Computed values

When Te (P3121) is measured, the work function is 4.8 eV (approximate value). Within HSE06, a Te(0001) slab in P3₁21, trigonal (4.0 Å thick) is found to have a WF of 4.43 eV.

a Ta₃Nb(010) slab in Cmmm, orthorhombic (7.1 Å thick) was studied in PBE, where its WF equals 4.74 eV.

a TaNb₂N₃(010) slab in Cm, monoclinic (7.3 Å thick) was studied in PBE, where its WF equals 4.24 eV.

Within PBEsol, the (100) surface of WP2 in C2/m (11.1 Å film) is found to have a WF of 4.69 eV.

The (010) surface of Si2C in C2221 (3.7 Å film) was studied in BLYP (remark: doubtful), where its WF equals 4.24 eV.

Within PBEsol, a Nb₂Mo₃(100) slab in C2/m, monoclinic (19.6 Å thick) is found to have a WF of 3.75 eV.

An atomically thin sheet of ZrSeTe in P3m1, trigonal (2L) was studied in r²SCAN (remark: doubtful), where its WF equals 4.97 eV.

Within PBEsol, a TiGeSi(100) slab in Fdd2, orthorhombic (6.1 Å thick) is found to have a WF of 4.08 eV.

Within PBEsol, the (001) surface of MnP-type CrP in Pnma (11.8 Å film) (remark: doubtful) is found to have a WF of 4.89 eV.

The (100) surface of Mg2SnSiN4 in I-4 (7.1 Å film) was studied in PBE, where its WF equals 5.39 eV.

a EuSrO₂(110) slab in P4/mmm, tetragonal (10.3 Å thick) was studied in PBE, where its WF equals 2.09 eV.

When the (110) surface of Mo (Im-3m) is measured, the work function is 4.95 eV ((110) face). Within PBE, a Mo(110) slab (8.8 Å thick) is found to have a WF of 4.10 eV.